Simulation summary

With AM05, we obtain for AlGa2P3 (I-4m2, no. 119) a calculated band gap of 1.60 eV.
Calculations on a (11-20) slab of NiTeSe (P3m1, no. 156) (9.3-Å-thick slab) with WC (remark: doubtful: it includes the strain energy of another functional's geometry) yield a surface energy of 0.73 J/m2.
Calculations on a neutral vacant Pt site (VPt) in PtZrSi2 (Pmn21, no. 31) (pure-element reservoirs, 32-atom supercell) with DFT (PBE) (remark: doubtful: it includes the strain energy of another functional's geometry) yield a formation enthalpy of 1.97 eV.
With DFT (PBE), we obtain for a (100) slab of Al4GaP3As2 (Imm2, no. 44) (4.0-Å-thick slab) a VBM depth below vacuum of 5.78 eV.
With DFT (r2SCAN), we obtain for Sr3SeTe2 (P-6m2, no. 187) a lattice parameter along the a axis of 4.558 Å and a length of lattice vector c of 11.90 Å.
Calculations on SiGe3S4Se4 (P1) with PET-OMAD-S+D3(BJ) (machine-learned potential) yield an aggregate shear-wave velocity V_S of 2.052 km s⁻¹ and a θ_D^el of 239.2 K.
Calculations on a neutral vacant Li site (VLi) in Li2O (R-3m, no. 166) ((111)-oriented, in-plane biaxial strain of +1.6%, supercell size 24 atoms) with DFT (PBE) (remark: doubtful) yield a total magnetic moment per cell of 0.437 μB and a maximum local spin moment of 0.105 μB.
With DFT (PBEsol), we obtain for a (010) slab of NbTaP2 (Pmm2, no. 25) (11.6-Å-thick slab) a surface energy of 3.09 J/m2.
Calculations on VHfO4 (Pmc21, no. 26) with LDA+U yield a net spin moment of 0.17 Bohr magnetons per atom.
Calculations on a neutral K vacancy (5-fold site) in K4PtNiH4 (P4/mmm) (30-atom cell) with DFT (PBEsol) yield an average outward relaxation of the first-neighbor shell around the defect of 0.140 Å and a largest atomic shift in the host crystal of 0.910 Å.
Experiment gives GaSe (P63/mmc) a band gap of 2.01 eV (295 K, photoluminescence peak). With HSE06@PBE, we obtain for β-GaSe a calculated band gap of 1.59 eV.
Calculations on a neutral vacant Nb site (VNb) in NbTaLi2O6 (R3, no. 146) (40-atom simulation cell) with DFT (LDA) yield a total magnetic moment per cell of 4.999 μB and a maximum local spin moment of 0.781 μB.
With MACE-MPA-0 (machine-learned potential), we obtain for Al7Mg (P-6m2, no. 187) a Voigt–Reuss–Hill shear modulus of 16.74 GPa, an aggregate Young's modulus Y (VRH) of 46.53 GPa, a max. Γ phonon freq. (computed cell) of 287.9 cm⁻¹, a ΔE_mix vs. P63/mmc Mg and P63/mmc Al of 11.40 meV per atom, a polycrystalline Poisson's ratio ν (Hill average) of 0.390 and a speed of sound (longitudinal, polycrystalline) of 6.005 km s⁻¹.
With SevenNet-l3i5+D3(BJ) (machine-learned potential), we obtain for AlInO3 (R3c, no. 161) a C44 of 89.83 GPa, a max. Γ phonon freq. (computed cell) of 689.3 cm⁻¹, a polycrystalline Poisson's ratio ν (Hill average) of 0.264, a speed of sound (longitudinal, polycrystalline) of 7.051 km s⁻¹, an aggregate shear-wave velocity V_S of 3.993 km s⁻¹ and a θ_D^el of 607.0 K.
With DFT (PBEsol), we obtain for the (111) surface of L12 NbCo3 (Pm-3m) (4.1 Å film) a workfunction of 4.77 eV.
Calculations on a (111)-oriented film of Al3Li (~12 Å thick, outermost Al replaced by In) with DFT (PBEsol) yield an average distance from each atom to its closest neighbor of 2.814 Å, a z_max − z_min of the atomic positions of 9.785 Å and a substituent–host nearest-neighbor distance in the film of 2.835 Å.
Calculations on a free-standing 2D crystal of GeBiSbSe4 (R3m, no. 160) (layer number N = 1) with DFT (LDA) (remark: doubtful) yield a VBM depth below vacuum of 5.21 eV.
Experimentally, bulk AlP (zincblende, F-43m) has a band gap of 2.52 eV (300 K, indirect). Calculations on the (110) surface of zinc-blende AlP (F-43m) (7.7 Å film) with DFT (r2SCAN) yield a calculated band gap of 1.71 eV.
In experiments on HfC (phase not stated), the mean surface energy is 2.13 J/m² (1723 K, multiphase equilibrium). With DFT (LDA), we obtain for a (110) slab of zinc-blende HfC (8.9-Å-thick slab) (remark: doubtful: it includes the strain energy of another functional's geometry) a surface energy of 2.33 J/m2.
With DFT (r2SCAN), we obtain for a neutral Mo-on-Si antisite (MoSi) (site 7 of 7) in Ni3CoMoSi7 (R3m, no. 160) (36-atom simulation cell) an electronic density of states near the Fermi level (within about 0.4 eV) of 0.437 states/eV per atom.
With revPBE, we obtain for a neutral Li interstitial in Ge5Si3 (P3m1) (32-atom cell, Ge-rich) (remark: doubtful: it includes the strain energy of another functional's geometry) a formation enthalpy of 0.31 eV.
With r2SCAN+SOC, we obtain for a neutral As-on-Al antisite (4-fold site) in Al3N2As (Imm2) (30-atom cell) an electronic density of states near the Fermi level (within about 0.4 eV) of 0.088 states/eV per atom.
Calculations on a neutral Nb-on-Si antisite (NbSi) (site 2 of 2) in ScSi2NbO8 (I-4m2, no. 119) (36-atom simulation cell) with DFT (PBEsol) yield a maximum local spin moment of 0.242 μB.
Calculations on the neutral vacancy (VSi) in c-Si (54-atom simulation cell) with DFT (PBEsol) (remark: doubtful) yield a total magnetic moment per cell of 0.250 μB and a maximum local spin moment of 0.035 μB.
Calculations on a (11-20) slab of SnSi2CGe2 (P3m1, no. 156) (3.8-Å-thick slab) with MACE-MPA-0 (machine-learned potential) yield a surface energy of 0.80 J/m2.
With DFT (PBEsol), we obtain for Al4GaAs5 (Imm2, no. 44) (remark: doubtful) an electron effective mass m* of 0.32 m₀.
Calculations on a neutral vacant Sb site (VSb) (site 2 of 3) in BiSb3Te6 (Cm, no. 8) (30-atom simulation cell) with DFT (PBEsol) yield an average outward relaxation of the first-neighbor shell around the defect of -0.045 Å and a largest atomic shift in the host crystal of 0.387 Å.
With r2SCAN+D3(BJ)-ATM, we obtain for a neutral vacant Sn site (VSn) (site 2 of 3) in ZnSn3O4 (P-1, no. 2) (pure-element reservoirs, 32-atom supercell) a formation enthalpy of 2.50 eV.
In the lab, CaCl2 (Pnnm) shows a formation enthalpy of -795.8 kJ/mol (hydrophilite, 298.15 K). With r2SCAN+D3(BJ), we obtain for hydrophilite (CaCl2) (remark: doubtful: it includes the strain energy of another functional's geometry) a ΔE_f of -2.78 eV per atom.
When undoped TiBaO3 (P4mm) is measured, the band gap is 3.1 eV (single crystal). With HSE03, we obtain for the neutral O self-interstitial (O_i) in TiBaO3 (Amm2, no. 38) (30-atom simulation cell) a calculated largest energy gap near the Fermi level of 3.542 eV and a calculated occupied-unoccupied gap of 3.542 eV.
Measurements on GaInO3 (β-Ga2O3 type, C2/m) find a band gap of 3.3 eV (approximate). Calculations on GaInO3 (Pna21, no. 33) with HSE06@PBE yield a calculated band gap of 2.89 eV.
Calculations on Sc3B5AsP7 (Pm) with PET-OMat-S (machine-learned potential) yield a Voigt–Reuss–Hill shear modulus of 40.48 GPa, an aggregate Young's modulus Y (VRH) of 98.31 GPa, a max. Γ phonon freq. (computed cell) of 805.4 cm⁻¹ and a ΔE_mix vs. Pm Sc3B5As8 and Pm Sc3B5P8 of 21.75 meV per atom.